Calculated properties

Formula & Symmetry & Case & Functional & Remark & V/N [Å3/atom] & observed \\
\hline
IO$_{2}$F (iodyl fluoride) & No. 9 & - & LDA & doubtful: it relaxed to a cell whose proportions differ from the given one's by over 8% & 14 & - \\
InAu$_{2}$Bi & No. 6 & 8 GPa & HSE06 & doubtful: it relaxed to a cell whose proportions differ from the given one's by over 8% & 21 & - \\
TaW$_{3}$Ru$_{2}$ & No. 65 & - & PBEsol & - & 15 & - \\
γ-copper(I) bromide & No. 216 & 1.5 GPa & r²SCAN & - & 22 & CuBr (F-43m) at ambient pressure: volume = 23.03 Å³/atom (diffraction) \\